Computed values

Measurements on BN (hexagonal (h-BN), P63/mmc) find a smallest direct gap of 6.4 eV (film, 300 K, photocurrent spectroscopy). With DFT-PBE, we obtain for a (110) slab of c-boron nitride (6.4 Å film) a computed smallest direct gap of 2.584 eV.